First-principles data

PBEsol predicts that WGeSn (C2/m) has a cell parameter a of 9.311 angstrom, a b-axis length of 3.407 angstrom, a unit cell dimension c of 6.965 angstrom, a crystallographic density D_x of 12.16 g/cm^3, an average nearest-neighbor distance of 2.723 angstrom and a lattice angle β of the conventional cell of 111.9 °.
r2SCAN gives a neutral Si-on-Ta antisite defect (Si_Ta) in TaSi5C6 (P3m1) (calculated in a cell of 48 atoms) a density of states within about 0.4 eV of the Fermi energy of 0.101 states/eV per atom.
SevenNet-0 (machine-learned potential) gives magnesium cadmium zinc oxide (Mg2CdZn2O5) (Cm) a B_0 of 114 GPa.
revPBE predicts that a (11-20)-oriented surface of PdNiIn3 intermetallic (P3m1) (8.9 Å thick) has a WF of 4.01 eV.
r2SCAN predicts that a neutral Ir vacancy (V_Ir) (site 2 of 2) in a sheet of bismuth iridium niobium sulfide (BiIr2NbS8) (calculated in a cell of 36 atoms) has an IP of 5.85 eV.
PBE gives Al-site Zn (Zn_Al) in cubic aluminum nitride (F-43m) (12.5% Zn doping) a total spin magnetic moment of the cell of 0.995 Bohr magnetons and a largest local magnetic moment (spin contribution) of 0.157 Bohr magnetons.
MACE-MPA-0 (machine-learned potential) gives the (110) surface of B2 NiMn (Pm-3m) (4.1 Å film) a surface energy per unit area of 1.54 J/m2.
HSE06 predicts that tin monosulfide (SnS) (Pnma) has a calculated E_g of 1.02 eV. Experimentally, it has a band gap of 1.1 eV (herzenbergite, indirect).
PBE gives GeSi2N4 (P2_1/m) an atomic volume of 11.3 Å³ per atom.
PBE gives a (111) slab of molybdenum (Mo) (~13 Å thick, outermost Mo replaced by Au) an average nearest-neighbor distance of 2.671 angstrom, a geometric thickness (center to center of the outermost atoms) of 12.00 angstrom and a minimum distance d_min from a substitution site to any atom in the rest of the slab of 2.817 angstrom.
LDA gives an atomically thin sheet of ordered GaTe0.5Se0.5 (P3m1) (N = 2 layers) (remark: doubtful) an IP of 5.46 eV.
PBE predicts that lanthanum orthoantimonate (LaSbO4) (Pbcn) has a directionally averaged hole effective mass (harmonic mean) of 1.341 mₑ.
LDA gives a (010)-oriented surface of scandium niobium silicide (ScNbSi4) (Amm2) (5.5 Å thick) (remark: doubtful: it includes the strain energy of another functional's geometry) a surface energy per unit area of 2.17 J/m2.
PBEsol predicts that CrW intermetallic (Pm-3m) (remark: doubtful) has a calculated E_g of 0.00 eV.
TPSS predicts that a (001)-oriented surface of tin disulfide (SnS2) (Fd-3m) (13.2 Å thick) has an IP of 6.04 eV. When SnS2 (2H polytype, hexagonal layered, P-3m1) is measured, the ionisation energy is 6.44 eV (single crystal, (001) face, 300 K, XPS valence band and secondary electron cut-off).
PBE predicts that the (11-20) surface of Hg5S3Te2 (R3m) (8.8 Å film) has a surface energy per unit area of 0.04 J/m2.
LDA predicts that a sheet of 1T-TaS2 (P-3m1) (4 layers) has a WF of 5.36 eV. Measurements on TaS2 (P-3m1) find a work function of 5.2 eV.
rigid-ion Morse (force field) predicts that cubic zirconia has a B_0 of 303 GPa. Experiment gives ZrO2 (cubic, Fm-3m) a bulk modulus of 239 GPa (film, nanostructure, nanocrystalline, 5-10 nm grains, stabilizer-free, derived from indentation, nanoindentation).
PET-OMat-S (machine-learned potential) predicts that the (100) surface of CoPt2Ni3 (C2/m) (6.4 Å film) has a surface energy per unit area of 1.44 J/m2.
PBE gives a neutral Ba vacancy (V_Ba) in beta-Fe2BaS4 (calculated in a cell of 28 atoms) a mean outward relaxation of the nearest neighbours around the defect of 0.002 angstrom and a maximum atomic displacement in the host lattice of 0.049 angstrom.
PBEsol predicts that Ir-site Ni (Ni_Ir) in A15 IrMo3 (1 out of 8) has a density of states within about 0.4 eV of the Fermi energy of 1.065 states/eV per atom.
MACE-MPA-0 (machine-learned potential) predicts that a (110)-oriented surface of iron nickel boride (Fe3NiB2) (Fmm2) (7.2 Å thick) has a surface energy per unit area of 2.65 J/m2.
r2SCAN gives the (100) surface of WMoN2 (Imm2) (7.2 Å film) a density of states within about 0.2 eV of the Fermi energy of 0.565 states/eV per atom.
PBE gives the (010) surface of GeC5Si2 (Cm) (6.0 Å film) a surface energy per unit area of 2.01 J/m2.
PET-OMAD-S (machine-learned potential) gives tin silicide (SnSi2) (I-4m2) an atomic volume of 24.4 Å³ per atom.
Stillinger-Weber (force field) predicts that a (110)-oriented surface of zinc-blende gallium nitride (9.6 Å thick) has a surface energy per unit area of 2.42 J/m2.
HSE06@PBE gives a sheet of SnSSe (Cm) (2 layers) (remark: doubtful) an IP of 6.43 eV.
SCAN gives MoRuP (P31m) (remark: doubtful) a density of states within about 0.4 eV of the Fermi energy of 0.738 states/eV per atom.
PBEsol gives Sc3S2N (Immm) an atomic volume of 15.1 Å³ per atom.
PBE gives a (11-20)-oriented surface of ordered Sc0.75In0.25N (R-3m) (6.5 Å thick) an average nearest-neighbor distance of 2.102 angstrom, a distance between the top and bottom atomic planes of the slab of 4.863 angstrom and a closest atom–atom distance of 2.060 angstrom.
WC gives titanium vanadium molybdenum nitride (TiVMo6N8) (P-3m1) a density of states within about 0.4 eV of the Fermi energy of 0.467 states/eV per atom.
PBEsol gives Si-site As (As_Si) in ordered MnSi0.75Ge0.25 (R3) (16.7% As doping) a cell parameter a of 6.389 angstrom, a unit cell dimension c of 7.896 angstrom, a doped-site bond distance d_avg, averaged over the 13 nearest neighbours of 2.621 angstrom and a per-atom volume change ΔV/V_0 of 1.203 %.